DFT results

Compound; Symmetry; Case; Method; Remark; Result; experimental value
CdPbSSe; P6₃mc; -2.25% uniaxial strain along [0001], other dimensions held; DFT-PBE; doubtful; "average high-frequency dielectric constant 8.464; polarization-averaged long-wavelength refractive index 2.909"; -
HfZrS2Se2; P-3m1; +3% uniaxial strain along [1-100], other dimensions held; PBE+D3(BJ); -; "average nearest-neighbor distance ⟨dNN⟩ 2.617 Å; minimum distance from Se to its nearest neighbors 2.663 Å; maximum distance from Se to its first-shell neighbors 2.684 Å"; -
GeMgO₂; Cmc2₁; -; DFT-PBE; doubtful: it includes the strain energy of another functional's geometry; formation energy from the elements -1.69 eV atom⁻¹; -
BiGe₂S₅Sb; R3m; -; rev-vdW-DF2; -; formation energy from the elements -0.35 eV atom⁻¹; -
As₂BIn; P3m1; -; RPBE; -; calculated band gap 0.00 eV; -
spinel LiNbO₄Zn; -; +1% biaxial strain in the (100) plane; PBE0@PBE; -; calculated band gap 5.65 eV; -
L12 Pt3Zn; Pm-3m; +1% uniaxial strain along [001]; AM05; -; density of states within about 0.2 eV of the Fermi energy 0.901 states/eV per atom; -
Lu2Mn5Ga9; I4/mmm; -; DFT-PBE; -; "a-axis length 6.183 Å; c 13.29 Å"; -
cubic SZn; -; -1% biaxial strain in the (001) plane; PBE0@PBE; -; calculated minimum direct band gap 4.297 eV; unstrained SZn (β, F-43m): band gap = 3.6 eV (0 K)
O₄SbV; I4̄m2; -; SevenNet-0 (machine-learned potential); not the ground state; B0 137 GPa; -
AlCu₉Gd₂; Cmmm; -; PBE+U; -; "a-axis length 5.151 Å; b lattice parameter 8.784 Å; c 8.277 Å"; -
AlGaSb₂; P4̄m2; at 4 GPa; PET-OMAD-S (machine-learned potential); -; lowest optical phonon frequency at Γ (imaginary shown as negative) 47.45 1/cm; -
GeSb2Te4; I-4m2; at 1 GPa; DFT-PBEsol; -; "a-axis length 5.978 Å; c 11.77 Å; volumetric mass density 6.524 g/cm³; average nearest-neighbor distance ⟨dNN⟩ 2.945 Å; d_avg (Te site to first-shell neighbours) 2.985 Å"; GeSb2Te4 (stable, layered, R-3m) at ambient pressure: density = 6.467 g/cm³ (calculated from lattice parameters)
I₂OSr₂; Cmmm; -; DFT-PBE; -; volume 31.8 Å3/atom; I2OSr2 (Ibam): volume = 31.09 Å³/atom (173 K, diffraction)
AsIMg₂; R3m; -; PBE+D3(BJ); doubtful; average high-frequency dielectric constant 6.228; -
BiCdSbSn; Pmm2; -2% biaxial strain in the (100) plane; rev-vdW-DF2; -; "a-axis length 4.576 Å; b lattice parameter 5.450 Å; c 4.519 Å; volumetric mass density 8.278 g/cm³; average nearest-neighbor distance ⟨dNN⟩ 3.052 Å; minimum distance from Sn to its nearest neighbors 3.019 Å"; -
Ge₃O₈Si; C2; -1% uniaxial strain along [010]; DFT-r2SCAN; -; "a-axis length 7.063 Å; b lattice parameter 6.972 Å; c 7.033 Å; volumetric mass density 3.586 g/cm³; average nearest-neighbor distance ⟨dNN⟩ 1.694 Å; minimum distance from O to its nearest neighbors 1.622 Å"; -
SSeZn₂; P3m1; -; DFT-PBEsol; -; "Voigt–Reuss–Hill shear modulus 30.61 GPa; VRH Young's modulus 80.28 GPa; C11 113.8 GPa; C12 53.38 GPa; C13 41.95 GPa"; -
AsNa₃Se₃; P2₁3; +1.2% biaxial strain in the (001) plane; DFT (LDA); -; hole effective mass (harmonic mean over directions) 2.122 m0; -
Hf₂N₂Se; P3̄m1; on the lattice of Hf2N2S; DFT-PBEsol; -; Debye temperature from elastic wave velocities 419.0 K; -
CrF₁₂HfZr₂; R3̄m; +2.4% biaxial strain in the (0001) plane; DFT-PBEsol; -; out-of-plane strain normal to (0001) -4.192 %; -
Sb4S2TeSeI4; Pm; +1.2% shear strain between [010] and [100]; PBE+D4; -; CBM effective mass 0.31 m0; -
Cd₃MgO₇Zn₃; Cm; -1.6% uniaxial strain along [001]; MACE-MPA-0 (machine-learned potential); -; "energy difference ΔE with respect to the unstrained lattice 1.416 meV atom⁻¹; uniaxial stress (tension positive) -1.985 GPa"; -
Hf2Sn2PI; P4mm; -; PET-OMat-S (machine-learned potential); -; B0 87 GPa; -
RhCu2Al3; Fmm2; -; DFT-PBEsol; -; formation energy from the elements -0.31 eV atom⁻¹; -
MoSi₆W₂; C222; +1% biaxial strain in the (001) plane; DFT-PBEsol; -; "maximum distance from W to its first-shell neighbors 2.689 Å; out-of-plane strain normal to (001) -0.624 %"; -
GeSi9; R3m; -1.5% biaxial strain in the (0001) plane; DFT-PBE; -; volume 20.2 Å3/atom; -
Ge₂Sb₂Te₅; Cm; +1% uniaxial strain along [001]; MACE-MPA-0 (machine-learned potential); -; volume 32.7 Å3/atom; -
HfZrTi2Se8; Cmm2; -; DFT (LDA); -; calculated band gap 0.00 eV; -
PdSiTi₄; P6̄m2; -; PET-OMat-S (machine-learned potential); -; formation energy from the elements -0.46 eV atom⁻¹; -
CuInO₂; I4mm; at 8 GPa; PBE+D3(BJ); -; "density of states within about 0.2 eV of the Fermi energy 0.222 states/eV per atom; Fermi velocity averaged over the Fermi surface 5.342 10⁵ m/s"; -
BiGe₂Sb₃Se₄Te₄; Cm; -; DFT-HSE06; doubtful: the step to a band edge, which was taken from another method's bands, may not hold here; calculated band gap 0.00 eV; -